First-principles data

vanadium diboride (P6/mmm, No. 191), on the lattice of TaB2 by PBE (remark: without LO-TO splitting) => highest Γ-point phonon frequency 779 cm⁻¹
HfSiC2 (P-4m2, No. 115) by PET-MAD-S 1.6 (machine-learned potential) (remark: without LO-TO splitting) => highest Γ-point phonon frequency 749 cm⁻¹
beta-sodium azide, +3% uniaxial strain along [11-20] by PBEsol (remark: without LO-TO splitting) => highest Γ-point phonon frequency 2242 cm⁻¹
ZrTaCN (P4/mmm) by LDA (remark: without LO-TO splitting) => highest Γ-point phonon frequency 631 cm⁻¹
rock-salt TiC (Fm-3m), at 6 GPa by PET-OMAD-S (machine-learned potential) (remark: without LO-TO splitting) => highest Γ-point phonon frequency 529 cm⁻¹
rock-salt hafnium(IV) carbide, at 4 GPa by PET-MAD-S 1.6 (machine-learned potential) (remark: without LO-TO splitting) => highest Γ-point phonon frequency 427 cm⁻¹
B1 sodium iodide by PBEsol (remark: without LO-TO splitting) => highest Γ-point phonon frequency 121 cm⁻¹ [observed: NaI (Fm-3m): highest zone-centre phonon = 115 cm⁻¹ (film, far-infrared transmission)]
zinc-blende boron antimonide by PBEsol (remark: without LO-TO splitting) => highest Γ-point phonon frequency 599 cm⁻¹
AlB2-type lutetium diboride (P6/mmm, No. 191) by PBEsol (remark: without LO-TO splitting) => highest Γ-point phonon frequency 703 cm⁻¹
hcp elemental ruthenium (P63/mmc, No. 194), at 1.5 GPa by PET-OMAD-S (machine-learned potential) (remark: without LO-TO splitting) => highest Γ-point phonon frequency 258 cm⁻¹
TiTaC (R3m, No. 160) by MACE-MPA-0 (machine-learned potential) (remark: without LO-TO splitting) => highest Γ-point phonon frequency 551 cm⁻¹
galena (lead monosulfide) (Fm-3m, No. 225) by LDA (remark: without LO-TO splitting) => highest Γ-point phonon frequency 98 cm⁻¹ [observed: highest zone-centre phonon = 65 cm⁻¹ (at 300 K)]